With r²SCAN+rVV10, we obtain for WS2 (P-6m2, #187) (4.5 GPa) a m_h* (harmonic average over directions) of 0.773 m0. In experiments on WS2 (single layer, P63/mmc), the hole mass is 0.4 m_e (monolayer, film, 110 K, ARPES).